Calculated properties

RuNi2Si [Fm-3m]
functional: MACE-MPA-0 (machine-learned potential)
frequency of the lowest Γ-point optical mode (negative values denote imaginary frequencies): 143.4 1/cm

Al₂Ga₃InN₆ [Cm, #8]
functional: HSE06@PBE
calculated E_gap: 2.9 eV

LaYGa2O6 [P4/mmm]
functional: SevenNet-l3i5 (machine-learned potential)
V/N: 12 Å^3/atom

Ba₄GeBr₄ [P4̄3m, #215]
functional: WC
remark: doubtful: the gap is so narrow that the bands may be crossed or inverted
calculated smallest direct gap: 0.057 eV

Zn₃Li₂Te₄ [P4̄3m, #215], biaxially strained by +1.6% in the (111) plane
functional: PBE0@PBE
calculated smallest direct gap: 2.789 eV

Sn₄S₅Se₃ [P3m1, #156]
functional: PBE+D3(BJ)
cell length a: 3.729 Å
c: 23.64 Å
crystallographic density Dx: 5.086 g/cc
average nearest-neighbour interatomic distance: 2.627 Å
shortest Se–X distance (X in the first shell): 2.695 Å
longest Se–neighbour distance in the first coordination sphere: 2.701 Å

B3 ZnO, +0.8% strain applied along the [111] axis
functional: DFT-PBE
V/N: 12 Å^3/atom
expt.: unstrained ZnO (P63mc): volume 11.80 Å³/atom (diffraction)

Cd₃STe₂ [Cm, #8], biaxially strained by +2.4% in the (001) plane
functional: DFT-r2SCAN
mh* (harmonic average over directions): 0.237 m_0
E_strain: 7.603 meV per atom
mean biaxial stress (tension positive): 1.712 GPa

BiCuO₂ [P4mm, #99]
functional: DFT-PBE
B0: 47 GPa

TiPSe3 [R-3]
functional: PBE+D3(BJ)
DOS within ~0.2 eV of EF: 0.462 states/eV per atom
spin polarisation of the electronic states near the Fermi level: 11.48 %
largest single-site spin moment (m_max): 0.762 μ_B

diamond-cubic Ge [Fd-3m], at 1.5 GPa
functional: PBE0
calculated E_gap: 1.4 eV

Zr₄Hf₂CP₅ [P3m1, #156]
functional: DFT-PBEsol
crystallographic density Dx: 7.303 g/cc
average nearest-neighbour interatomic distance: 2.534 Å
cell length a: 3.592 Å
c: 18.09 Å
average distance from the P site to its 6 nearest neighbors: 2.601 Å

HfBrCl [P4/nmm]
functional: DFT-PBEsol
DOS within ~0.2 eV of EF: 1.199 states/eV per atom

Sr3HfTi2O9 [P4/mmm], +2.4% uniaxial strain along [001]
functional: r²SCAN+rVV10
mh* (harmonic average over directions): 1.642 m_0

Cd7S5Se2 [R3m], +1% uniaxial strain along [1-100]
functional: PET-MAD-S 1.6+D3(BJ) (machine-learned potential)
V/N: 26 Å^3/atom

2H-WSe₂, [11̄00], [0001] shear strain component = +1.5%
functional: GFN1-xTB (tight binding)
remark: doubtful
average electron effective mass: 0.56 m_0

alpha-alane (AlH₃), -1% strain applied along the [0001] axis
functional: DFT (LDA)
remark: without LO-TO splitting
highest phonon wavenumber at q = 0 (without LO–TO splitting): 1888 1/cm

Cu₄Ag [C2/m, #12], biaxially strained by +1% in the (100) plane
functional: DFT-r2SCAN
cell length a: 8.872 Å
unit-cell parameter b: 2.707 Å
c: 6.499 Å
crystallographic density Dx: 9.428 g/cc
average nearest-neighbour interatomic distance: 2.521 Å
shortest Ag–X distance (X in the first shell): 2.661 Å

VTiO₄, two-dimensional structure, in-plane uniaxial ε = +1.5%, ⊥ shortest lattice translation, other dimensions kept constant
functional: WC
workfunction: 6.3 eV

chalcopyrite CuGaTe2 [I-42d], -1.5% uniaxial strain along [001]
functional: DFT-PBE
mean lateral strain ε_lat: 0.533 %

Ni2PAs [Amm2], +4.5% uniaxial strain along [010]
functional: DFT-PBEsol
calculated E_gap: 0.0 eV

Al₄P₃As [Amm2, #38], biaxially strained by +1% in the (001) plane
functional: HSE06@PBE
calculated smallest direct gap: 2.104 eV

AlIn₃O₆ [R3, #146]
functional: DFT-PBE
V/N: 12 Å^3/atom

SnGeSi₅C₅ [Cm, #8]
functional: DFT-PBEsol
V/N: 17 Å^3/atom

SnK₂GeI₆ [Pm, #6]
functional: DFT-PBEsol
V/N: 41 Å^3/atom

SnSiO3 [Amm2]
functional: DFT (LDA)
average electron effective mass: 0.46 m_0

Sm [P6₃/mmc, #194]
functional: DFT-PBE
V/N: 39 Å^3/atom
expt.: volume 33.79 Å³/atom (diffraction)

AlIn [P4/mmm], +3% uniaxial strain along [001]
functional: PET-OMat-S (machine-learned potential)
remark: doubtful: it relaxed to a cell whose proportions differ from the given one's by over 8%
E_strain: 1.412 meV per atom
uniaxial normal stress (compression negative): 0.733 GPa

Al₂Ni₂CoTi [Amm2, #38], at p = 8 GPa
functional: WC
DOS within ~0.2 eV of EF: 0.622 states/eV per atom

Ga₃InN₄ [P3m1, #156]
functional: DFT-r2SCAN
frequency of the lowest Γ-point optical mode (negative values denote imaginary frequencies): 80.32 1/cm

NbTaAl10 [P312]
functional: DFT-r2SCAN
remark: doubtful: it includes the strain energy of another functional's geometry
ΔEf: -0.2 eV atom⁻¹

Hf₄Se₃S₅ [Cm, #8]
functional: r²SCAN+rVV10
ΔEf: -1.8 eV atom⁻¹